First-principles data

Task: estimate the HSE06+D3 result for rhombohedral CH6BF4N3 in No. 160 (2 GPa) (remark: doubtful: the pseudopotential, basis or grid may have caused an error).
Answer: cell volume per atom 8 Å³ per atom
In experiments on CH6BF4N3 (R3m) at ambient pressure, the volume is 9.73 Å³/atom (diffraction).

Task: estimate the r2SCAN meta-GGA result for tetragonal Ba2In7Sn in No. 115 (2 GPa).
Answer: cell volume per atom 29 Å³ per atom

Q: What does HSE06 hybrid DFT give for rhombohedral CdHg3MgTe5 in No. 160 (1.5 GPa)?
A: The cell volume per atom is 34 Å³ per atom.

Q: What does DFT-LDA give for orthorhombic MnNF in No. 31?
A: The cell volume per atom is 9 Å³ per atom.

Task: estimate the vdW-DF2 result for rhombohedral F in No. 166.
Answer: cell volume per atom 14 Å³ per atom

Task: estimate the r2SCAN meta-GGA result for triclinic AlAsSSe3 in No. 1 (+1.6% [010] uniaxial strain).
Answer: cell volume per atom 27 Å³ per atom

Q: What does r2SCAN meta-GGA give for Mg2LaInSi in I4mm?
A: The cell volume per atom is 24 Å³ per atom.

Q: What does r2SCAN meta-GGA give for rhombohedral RaVF6 in No. 166?
A: The cell volume per atom is 15 Å³ per atom.

Q: What does HSE06 hybrid DFT give for cubic NaSrPbNbO6 in No. 216?
A: The cell volume per atom is 14 Å³ per atom.

Task: estimate the DFT-LDA result for Ge3Si in P21/m (-1% biaxial strain in the (001) plane).
Answer: cell volume per atom 21 Å³ per atom

Q: What does r²SCAN+rVV10 give for tetragonal CoAuAgIn in No. 119 (1.5 GPa) (remark: doubtful)?
A: The cell volume per atom is 17 Å³ per atom.

Q: What does GFN1-xTB (tight binding) give for tetragonal ordered NiGe0.25Si0.75 in No. 99?
A: The cell volume per atom is 13 Å³ per atom.

Q: What does MACE-MPA-0 (machine-learned potential) give for Mn2S3 in R-3c (at 1.5 GPa)?
A: The cell volume per atom is 15 Å³ per atom.

Task: estimate the DFT (PBEsol) result for tetragonal VCo2Ga in No. 123 (P4/mmm configuration, 33% heteroatomic pairs).
Answer: cell volume per atom 12 Å³ per atom
Experiment gives VCo2Ga (Fm-3m) a volume of 12.08 Å³/atom (diffraction).

Task: estimate the SevenNet-0 (machine-learned potential) result for Nb2Co3Mo in R-3m.
Answer: cell volume per atom 14 Å³ per atom

Task: estimate the r²SCAN-L result for hexagonal Fe6InSi in No. 187.
Answer: cell volume per atom 13 Å³ per atom

Task: estimate the PET-OMAD-S+D3(BJ) (machine-learned potential) result for trigonal In2Al4As3Bi3 in No. 156.
Answer: cell volume per atom 28 Å³ per atom

Task: estimate the MACE-MPA-0 (machine-learned potential) result for monoclinic Zn4SeTe2S in No. 8 (+0.8% [001] uniaxial strain).
Answer: cell volume per atom 26 Å³ per atom

Task: estimate the DFT (PBEsol) result for scheelite-type ScVO4 in No. 88 ((001) plane strained biaxially by +0.5%).
Answer: cell volume per atom 10 Å³ per atom
Experimentally, unstrained ScVO4 (I41/amd) has a volume of 11.79 Å³/atom (296 K, diffraction).

Q: What does SevenNet-l3i5 (machine-learned potential) give for triclinic Hg2Ge2PAs3 in No. 1 (C2 configuration, 50% heteroatomic pairs)?
A: The cell volume per atom is 26 Å³ per atom.

Q: What does BEEF-vdW give for orthorhombic Zr2FeRh in No. 65?
A: The cell volume per atom is 17 Å³ per atom.

Task: estimate the PET-OMat-S (machine-learned potential) result for tetragonal ScPtNS in No. 123.
Answer: cell volume per atom 14 Å³ per atom

Q: What does MACE-MPA-0 (machine-learned potential) give for cubic Cs2CuIrBr6 in No. 225?
A: The cell volume per atom is 30 Å³ per atom.

Task: estimate the DFT (PBEsol) result for orthorhombic VCrB2 in No. 38 ((001) plane strained biaxially by +1.5%).
Answer: cell volume per atom 9 Å³ per atom